First-principles data

* Ga4TeSe2S (P3m1): PET-MAD-S 1.6+D3(BJ) (machine-learned potential) bulk modulus B 32 GPa
* cubic ZrN: r2SCAN bulk modulus B 264 GPa [lab value: bulk modulus 248 GPa]
* CaCNP (R3m): MACE-MPA-0 (machine-learned potential) bulk modulus B 42 GPa
* Zn5SeTe4 (R3m, No. 160): MACE-MPA-0 (machine-learned potential) bulk modulus B 47 GPa
* TiMoNi2Si4 (P2/m, No. 10): MACE-MPA-0 (machine-learned potential) bulk modulus B 179 GPa
* ε-FeSi (P213): SevenNet-l3i5 (machine-learned potential) bulk modulus B 187 GPa [lab value: bulk modulus 184.7 GPa (B20, powder, 300 K, X-ray diffraction in diamond anvil cell)]
* Bi2TeSe (P3m1, No. 156): MACE-MPA-0+D3(BJ) (machine-learned potential) bulk modulus B 43 GPa
* LaYP2 (P4/mmm, No. 123): PET-MAD-S 1.6 (machine-learned potential) bulk modulus B 78 GPa
* rock-salt TaC: SevenNet-l3i5 (machine-learned potential) bulk modulus B 326 GPa [lab value: bulk modulus 330 GPa (298 K, isothermal)]
* TaVN2 (Imm2, No. 44): PET-OMat-S (machine-learned potential) bulk modulus B 336 GPa
* SrSnO3 (Pm-3m, No. 221), on the lattice of SrRuO3: MACE-MPA-0 (machine-learned potential) bulk modulus B 227 GPa
* Se (P3121): PET-MAD-S 1.6+D3(BJ) (machine-learned potential) (remark: doubtful: it relaxed to a cell whose proportions differ from the given one's by over 8%) bulk modulus B 13 GPa [lab value: bulk modulus 9.097 GPa]
* LuAl3O6 (R3, No. 146): MACE-MPA-0 (machine-learned potential) bulk modulus B 192 GPa
* ZnGeN2 (R3m, No. 160): PBE bulk modulus B 145 GPa
* AuSnTeSe (R3m): PET-OMat-S (machine-learned potential) bulk modulus B 55 GPa
* Sc3Al2InN6 (C2/m, No. 12): MACE-MPA-0 (machine-learned potential) bulk modulus B 203 GPa